Simulation summary

When Sr₂BeN₂ (I4/mmm) is calculated with DFT-PBEsol, the V/N is 16.8 Å^3/atom.
When Ga₇NP₆ (I4̄m2) is calculated with DFT-HSE06, the V/N is 18.9 Å^3/atom.
When W₃Te₄S₂ (P1) is calculated with r²SCAN+rVV10, the V/N is 23.7 Å^3/atom.
Experiment gives PbO2 (P42/mnm) a volume of 13.88 Å³/atom (diffraction). We ran MS1 on PbO₂ (I4₁/amd) and found that its V/N is 16.5 Å^3/atom.
We ran DFT-r2SCAN on CaTiCu₂ (P4/mmm) and found that its V/N is 17.6 Å^3/atom.
When InTaO4 (P2/c) is measured, the volume is 11.98 Å³/atom (diffraction). We ran vdW-DF3-opt1 on wolframite InTaO4 (P2/c) and found that its V/N is 12.1 Å^3/atom.
When KVBr₄Cl₂ (I4̄m2) is calculated with DFT-r2SCAN, the V/N is 31.3 Å^3/atom.
Measurements on unstrained AgF (Fm-3m) find a volume of 14.89 Å³/atom (diffraction). We ran PET-OMat-S (machine-learned potential) on AgF (P6₃/mmc) ((0001)-plane biaxial strain: +2.4%) and found that its V/N is 15.5 Å^3/atom.
Experimentally, PdCu (Pm-3m) has a volume of 13.34 Å³/atom (diffraction). When PdCu (C2/m) is calculated with PET-MAD-S 1.6 (machine-learned potential), the V/N is 13.3 Å^3/atom.
We ran N12 on Cu₂HgSnS₄ (I4̄2m) (+2% [110] uniaxial strain) and found that its V/N is 21.1 Å^3/atom.
We ran DFT-PBEsol on beta1-Cu₃Al (+1% [001] uniaxial strain) and found that its V/N is 12.0 Å^3/atom.
We ran PET-OMat-S (machine-learned potential) on BaSr2In (I4/mmm) and found that its V/N is 47.1 Å^3/atom.